PBEsol gives Pb3C2Ge [Cm, #8] an electronic density of states near the Fermi level (within about 0.4 eV) of 0.295 states/eV per atom.

r2SCAN predicts that MnMgLi2F7 [Ima2, #46] has a maximum local spin moment of 3.740 μB.

PET-OMat-S (machine-learned potential) predicts that Ce2Cl3Br3 [Pm, #6] (uniaxial [010] strain of -1.2%) has an elastic strain energy of 0.310 meV atom⁻¹ and a tension-positive uniaxial stress of -0.295 GPa.

Measurements on unstrained HfO2 (monoclinic, P21/c) find a smallest direct gap of 5.61 eV (powder, 300 K, diffuse reflectance). GW (G0W0@PBE) gives HfO2 [P4_2/nmc, #137] (-3% isotropic strain within the (110) plane) a computed lowest direct bandgap of 6.111 eV.

SevenNet-0 (machine-learned potential) predicts that CoRuV2Si2 [R-3m, #166] (-0.5% isotropic strain within the (0001) plane) has a mean atomic volume of 14.5 Å3/atom.

In the lab, unstrained C (diamond, Fd-3m) shows a band gap of 5.5 eV (300 K). HSE06+D4 predicts that diamond (C) (-1% isotropic strain within the (001) plane) has a computed band gap of 5.15 eV.

LDA gives ReSnTe4 [P3m1] an electronic density of states near the Fermi level (within about 0.2 eV) of 0.873 states/eV per atom.

PBEsol gives K6Si2O7 [P2_1/c, #14] a CBM effective mass of 0.47 m_e.